First-principles data

| Crystal | Symmetry | System | Functional | Remark | Result | experiment |
|---|---|---|---|---|---|---|
| WTaGe2Si2(010) | Amm2, No. 38 | 9.3-Å-thick slab | r²SCAN | doubtful: it includes the strain energy of another functional's geometry | surface energy σ 2.1 J/m2 | - |
| ordered CdS0.5Se0.5(11-20) | P3m1, No. 156 | 8.4-Å-thick slab | PBEsol | - | ionisation energy 6.0 eV | - |
| WCaBa2O6 | I4/m, No. 87 | neutral F interstitial defect (F_{i}), supercell of 30 atoms | HSEsol | - | calculated energy gap between occupied and unoccupied states 3.125 eV; total spin moment ms of the cell 1 μ_B; maximum spin magnetic moment on a single atom 0.480 μ_B | - |
| hexagonal WN | P-6m2, No. 187 | substitutional Nb impurity at the W site (NbW), 1 out of 18 | optB88-vdW | - | average DOS within approximately ±0.4 eV of the Fermi level 0.523 states/eV per atom | - |
| In4GaAs5 | Imm2 | - | PBEsol+D3(BJ) | - | calculated VBM–CBM gap 0.0 eV | Ga0.2In0.8As (alloy, F-43m): band gap = 0.51 eV (film, 300 K, direct; epitaxial single crystal on (100) GaAs, n = 1e17-1e18 cm-3, electroreflectance) |
| ordered Ba0.5Sr0.5HfO3(100) | I-42m, No. 121 | 5.8-Å-thick slab | PBE | - | calculated minimum direct band gap 3.621 eV | - |
| L12 Ag3Mg | Pm-3m, No. 221 | - | r²SCAN | - | average volume per atom 17 Å3/atom | volume = 17.34 Å³/atom (diffraction) |
| cassiterite (SnO2) | - | (110) face, 10.1-Å-thick slab | SCAN | doubtful: it includes the strain energy of another functional's geometry | surface energy σ 1.4 J/m2 | - |